formula, space group, system, observed, theory, result
Mg2Zn4Se5Te, "Cm, No. 8", "(100) biaxial strain, ε = -1%", -, HSE06 hybrid DFT, volume per atom 24.8 Å3/atom
Ba3NiNb2O9, P-3m1, -, "ordered moment = 1.81 μB (for Ni, 2 K, neutron powder diffraction)", HSE06 hybrid DFT, largest on-site spin moment 1.745 Bohr magnetons